formula & symmetry & case & theory & remark & result & expt. \\
\hline
OsRu$_{3}$Sb$_{8}$ & C2/m & - & HSEsol & - & theoretical band gap 0.62 eV & - \\
AuSb$_{4}$ & C2/c & - & r²SCAN & - & volume 27.8 Å³ per atom & - \\
ordered AlSb$_{0.25}$As$_{0.75}$ & P$\bar{4}$3m & under biaxial strain of +2.25% in the (001) plane, other dimensions fixed & PBEsol & - & mean distance to the nearest neighbour 2.537 Å; shortest distance from As to its first shell of neighbours 2.522 Å; longest distance from As to its first shell of neighbours 2.523 Å & - \\
Ca$_{2}$CrO$_{2}$Cl$_{2}$ & I4/mmm & - & PBEsol & not the ground state & mean electron mass 0.64 electron masses & - \\
silicon phosphide (SiP) & C2/m & - & HSE06 & - & theoretical band gap 1.51 eV & SiP (Cmc21): band gap = 1.71 eV \\
CsCl-type CoGa & - & under uniaxial strain of +1.6% in the [111] direction & PBEsol & - & volume 11.7 Å³ per atom & unstrained CoGa (Pm-3m): volume = 11.92 Å³/atom (diffraction) \\
CaCu$_{5}$ & P6/mmm & (0001) in-plane biaxial strain of +1% & r²SCAN & doubtful & energy relative to the unstrained cell 0.672 meV/atom & - \\
Co$_{3}$Fe & Pm$\bar{3}$m & - & PBEsol & - & density of states within about 0.2 eV of the Fermi level 1.116 states/eV per atom; mean Fermi velocity 2.925 10⁵ m/s; spin polarisation near the Fermi level -53.71 %; shear modulus (Hill average) 97.70 GPa; Young's modulus (Hill average) 255.5 GPa; elastic constant C11 290.9 GPa & - \\
ZnSnO$_{2}$ & P4mm & - & PBEsol+D3 & - & mean electron mass 0.47 electron masses & - \\
ordered Sn$_{0.25}$Si$_{0.75}$O$_{2}$ & P3 & under 1.5 GPa & PET-OMat-S (machine-learned potential) & - & volume 17.2 Å³ per atom & - \\
AsSb$_{3}$Se$_{3}$Te$_{3}$ & - & nanosheet & r²SCAN & doubtful & ionization potential 5.29 eV & - \\
CoNiCu$_{2}$ & P3m1 & (0001) in-plane biaxial strain of -3% & LDA & - & density of states within about 0.2 eV of the Fermi level 0.883 states/eV per atom; mean Fermi velocity 3.292 10⁵ m/s; spin polarisation near the Fermi level -62.47 %; largest spin moment on one atom 1.651 μB & - \\